Computed values

PBE+D3(BJ) run on hexagonal close-packed zinc, +2% axial strain in the [0001] direction finished: volume = 14.8 A^3/atom; vs lab value: unstrained Zn (P63/mmc): volume = 15.21 Å³/atom (diffraction)
PBE+D3(BJ) run on PtPb2 (P31m) finished: average DOS within approximately ±0.4 eV of the Fermi level = 0.521 states/eV per atom